DFT results

| crystal | symmetry | system | theory | remark | result | lab value |
|---|---|---|---|---|---|---|
| CuVI$_2$F | P2/m | - | HSE03 | - | largest spin moment on one atom 2.111 μB | - |
| Ta$_2$ZrNbSi$_8$ | Amm2 | - | r2SCAN | - | volume 15.3 Å³/atom | - |
| CdI2-type HfS$_2$ | - | biaxial ε$_∥$ = +2%, (0001) plane | PBE+D3(BJ) | without LO-TO splitting | highest zone-center phonon 322 cm-1 | unstrained HfS2 (1T, P-3m1): highest zone-centre phonon 337.4 cm⁻¹ (single crystal, 300 K, Raman scattering) |
| zinc-blende SnC | - | -0.8% strain applied along the [110] axis | PBEsol+D3(BJ) | - | energy relative to the unstrained cell 0.815 meV/atom; uniaxial stress, positive in tension -1.900 GPa | - |
| TiBi$_2$HgO$_6$ | P4mm | - | PBE+D3(BJ) | - | formation energy -1.58 eV/atom | - |
| Al$_2$BiLaO$_6$ | P4$_2$/mcm | - | SevenNet-l3i5 (machine-learned potential) | - | formation energy -2.68 eV/atom | - |
| NaMoO3 | Pm-3m | - | LDA | - | longitudinal speed of sound in a polycrystal 8.634 km/s; transverse speed of sound in a polycrystal 4.660 km/s; elastic Debye temperature 690.4 K | - |
| Pt$_3$CoGeSi$_3$ | Pm | -0.75% strain applied along the [100] axis | revPBE | - | density of states within about 0.2 eV of the Fermi level 0.304 states/eV per atom | - |
| Ni$_7$Ca$_2$Li | P$\bar{4}$m2 | - | PBE | - | largest spin moment on one atom 0.460 μB | - |
| Al$_2$GeSiO$_7$ | Cm | biaxial ε$_∥$ = -0.75%, (001) plane | PET-OMat-S (machine-learned potential) | - | energy relative to the unstrained cell 0.954 meV/atom; mean in-plane stress, positive in tension -1.892 GPa | - |
| Mn$_4$NiCuO$_8$ | F$\bar{4}$3m | - | PBE | - | magnetic moment 0.78 μB/atom | - |
| WS2 | - | sheet, +4% biaxial strain in its plane | GFN1-xTB (tight binding) | - | theoretical smallest direct gap 1.565 eV | - |
| AlGa$_3$N$_4$ | Amm2 | +2% strain along the [010] axis, no transverse cell relaxation | PBEsol | - | lowest optical phonon at the zone centre (negative if imaginary) 138.3 cm⁻¹; mean electronic relative permittivity 5.636; long-wavelength refractive index (mean over directions) 2.374 | - |
| Zn$_2$NaKF$_6$ | Fm$\bar{3}$m | P = 6 GPa | PBE | - | volume 12.8 Å³/atom | - |
| ZrN | P6$_3$/mmc | biaxial ε$_∥$ = -0.5%, (0001) plane | PBE | - | volume 12.0 Å³/atom | unstrained ZrN (Fm-3m): volume 11.99 Å³/atom (diffraction) |
| VRbCsF$_5$ | Cmcm | - | PBE+U | - | lattice constant a 6.382 Å; lattice constant b 15.04 Å; lattice constant c 6.788 Å | - |
| Sn$_2$SSe | P4/mmm | - | LDA | - | volume 24.5 Å³/atom | - |
| In$_2$PSb | P3m1 | - | PBEsol | - | density 5.324 g/cm³; mean distance to the nearest neighbour 2.621 Å; lattice constant a 4.368 Å; lattice constant c 7.219 Å; mean distance from the In site to its 4 nearest neighbours 2.690 Å | - |
| trigonal Ge2TaSbTe5 | P3m1 | - | rev-vdW-DF2 | - | formation energy -0.04 eV/atom | - |
| AlGa$_2$ScN$_4$ | P$\bar{4}$2m | - | PBEsol | - | lattice constant a 4.579 Å; lattice constant c 4.516 Å; density 4.689 g/cm³; mean distance to the nearest neighbour 1.942 Å; shortest distance from Ga to its first shell of neighbours 1.968 Å; longest distance from Ga to its first shell of neighbours 1.968 Å | - |
| Hf$_2$Se$_3$S | - | free-standing 2D crystal, uniaxial strain ε$_{xx}$ = -0.8%, x ∥ shortest lattice vector | PBEsol | - | transverse strain in the plane 0.153 % | - |
| ScLuSi$_2$O$_7$ | C2 | biaxial ε$_∥$ = +1.6%, (010) plane | B3LYP | - | theoretical smallest direct gap 7.051 eV | - |
| anatase (TiO$_2$) | - | - | PBEsol | without LO-TO splitting | highest zone-center phonon 622 cm-1 | highest zone-centre phonon 639 cm⁻¹ (anatase, powder, Raman) |
| MgHgS$_2$ | P3m1 | - | LDA | without LO-TO splitting | highest zone-center phonon 340 cm-1 | - |
| Pt$_3$V | Pm$\bar{3}$m | - | LDA | - | magnetic moment 0.31 μB/atom | saturation moment per atom 0.025 μB (4.2 K, high-field magnetization to 150 kOe) |
| AlInO$_3$ | R3c | - | HSE06 | - | theoretical smallest direct gap 3.852 eV | - |
| In$_2$S$_2$Se | P$\bar{3}$m1 | at the lattice parameters of Sc$_2$S$_2$Se | PBE+D3(BJ) | - | mean distance to the nearest neighbour 2.499 Å; mean distance from the In site to its 4 nearest neighbours 2.525 Å | - |
| Pb3Zr2TiO9 | Amm2 | -4.5% biaxial strain in the (100) plane, other dimensions held | r2SCAN+rVV10 | doubtful | electron effective mass 0.30 m_e | - |
| Sn$_5$MgO$_6$ | P4mm | biaxial ε$_∥$ = -1.2%, (001) plane | PBE+D3(BJ) | - | lattice constant a 3.817 Å; lattice constant c 14.10 Å; density 5.768 g/cm³; mean distance to the nearest neighbour 2.164 Å; shortest distance from Sn to its first shell of neighbours 2.214 Å; longest distance from Sn to its first shell of neighbours 2.259 Å | - |
| GeSi$_2$O$_6$ | C2 | +0.75% strain applied along the [001] axis | PBE | doubtful | hole mass (harmonic mean over directions) 3.663 m_e | - |
| AgAuPd$_2$ | Fm$\bar{3}$m | - | PET-MAD-S 1.6 (machine-learned potential) | without LO-TO splitting | highest zone-center phonon 170 cm-1 | - |
| NbTaP$_2$ | Imm2 | biaxial ε$_∥$ = +2.4%, (010) plane | r2SCAN | without LO-TO splitting | highest zone-center phonon 386 cm-1 | - |